Crystal & Symmetry & System & Theory & Remark & Result & experiment \\
\hline
MgZrRhIn & F-43m & (110) surface, 7.0 Å film & r2SCAN & - & E_surf 1.44 J/m^2 & - \\
Zr4Ta2Si4C & C2/m & - & r2SCAN & - & density 6.870 g/cm3; avg. NN distance r_NN 2.401 Å; lattice parameter a 6.477 Å; unit cell dimension b 10.79 Å; length of lattice vector c 6.324 Å; conventional-cell β 111.5 deg & - \\
Ag6Zn6Sn & C2/m & neutral V_{Ag} (site 1 of 3), relative to the pure elements, supercell of 26 atoms & SCAN+rVV10 & doubtful: it includes the strain energy of another functional's geometry & E_form 0.77 eV & - \\
Y2SnN & P6_3/mmc & O_{N}, 1 out of 8 & PBEsol & - & substitution energy -2.24 eV & - \\
Hf2Ir & I4/mmm & (100) surface, 6.5 Å film & r2SCAN & - & avg. NN distance r_NN 2.640 Å; height difference between the highest and lowest nuclei in the film 4.848 Å; shortest interatomic distance 2.610 Å & - \\
SrMgZn2F8 & Cmmm & (010) surface, film thickness 3.5 Å & r2SCAN & - & E_surf 0.69 J/m^2 & - \\
NbRhPtZn & I-4m2 & neutral H_{i}, calculated in a cell of 32 atoms & r2SCAN & - & max. displacement of host atoms 0.061 Å & - \\
VAu7Cu8 & I4/mmm & middle dopant pair & HSE06 & doubtful: it includes the strain energy of another functional's geometry & pair interaction energy E_int (negative values indicate attraction) -0.188 eV & - \\
IrCo2 & C2/m & - & PBEsol & - & E_f 0.03 eV per atom & - \\
In2AlAs3 & Cmc2_1 & (110) surface, film thickness 12.4 Å & PBEsol & - & VBM depth below vacuum 5.15 eV & - \\
α-GeSe & - & Cd_{Ge}, 1 out of 16 & HSE06 & - & computed widest gap in the density of states around E_F 1.252 eV; computed electronic gap between occupied and empty levels 1.252 eV & undoped GeSe (Pnma): band gap 1.0 eV (single crystal, optical absorption) \\
CuZn2WO6 & P1 & neutral V_{O} (site 1 of 6), calculated in a cell of 30 atoms & r2SCAN & - & net magnetic moment of the simulation cell (spin only) 1 Bohr magnetons; max. atomic spin moment m_s 0.478 Bohr magnetons & - \\